Simulation summary

TiAu2 (space group I4/mmm) / HSE06 / volume: 17.1 Å³/atom; vs observed: volume = 16.74 Å³/atom (diffraction)
tetragonal CeC2 (space group I4/mmm) / PBE / lattice constant a: 3.771 Å / lattice constant c: 6.314 Å; vs observed: a = 3.878, c = 6.488 Å
Cs2W3O9(TeO3) (space group P63) / B3LYP / elastic constant C33: 39.5 GPa / elastic constant C44: 12.4 GPa / elastic constant C66: 37.1 GPa
MgO / r2SCAN0 / TO phonon at Γ: 414 cm⁻¹; vs observed: zone-centre TO phonon = 401 cm⁻¹ (295 K, from oscillator fit to reflectance, infrared reflectance)
CsBi4Te6 (space group C2/m) / rev-vdW-DF2 / calculated least direct gap: 0.37 eV; vs observed: band gap = 0.08 eV (approximate)
zincblende HgTe / r2SCAN / isotropic shear modulus: 13.9 GPa / isotropic Young's modulus: 37.4 GPa / elastic constant C11: 50.5 GPa / elastic constant C12: 35.0 GPa / elastic constant C13: 35.0 GPa / elastic constant C33: 50.5 GPa; vs observed: shear modulus = 14.7 GPa, Young's modulus = 39.4 GPa (290 K, Hill average from single-crystal stiffnesses), C11 = 53.86 GPa (single crystal, 290 K, ultrasonic), C12 = 36.6 GPa (cubic)
Mn3Si (space group Fm-3m) / r2SCAN0 / formation energy: 0.03 eV/atom; vs observed: formation enthalpy = -103 kJ/mol (298 K)
CoP3 (space group Im-3) / PBE / bulk modulus: 150 GPa; vs observed: bulk modulus = 152 GPa (skutterudite)
orthorhombic CaZrO3 (space group Pnma) / BLYP / calculated band gap: 3.99 eV
GdRh (space group Pm-3m) / RPBE / formation energy: -0.76 eV/atom; vs observed: formation enthalpy = -140 kJ/mol (give or take 0.022, by direct synthesis calorimetry)
antifluorite Be2B / revPBE / elastic constant C33: 256 GPa / elastic constant C44: 132 GPa / elastic constant C66: 132 GPa
CoP (space group Pnma) / PBEsol / bulk modulus: 222 GPa
Rb2CuCl4 (space group Cmce) / B3LYP / net magnetic moment: 0.14 μB/atom
monoclinic WO3 (space group P21/c) / rev-vdW-DF2 / lattice constant a: 7.483 Å / lattice constant b: 7.423 Å / lattice constant c: 10.557 Å / cell angle β: 133.77 degrees; vs observed: a = 7.297, b = 7.528, c = 7.68 Å (monoclinic, powder, P21/n setting, XRD Rietveld refinement, on the paper's own axes)
orthorhombic Sb2Se3 (space group Pnma) / PBEsol / calculated least direct gap: 0.77 eV; vs observed: smallest direct gap = 1.17 eV (orthorhombic, 298 K)
Th2S3 (space group Pnma) / HSE06+D3 / volume: 22.2 Å³/atom; vs observed: volume = 23.61 Å³/atom (diffraction)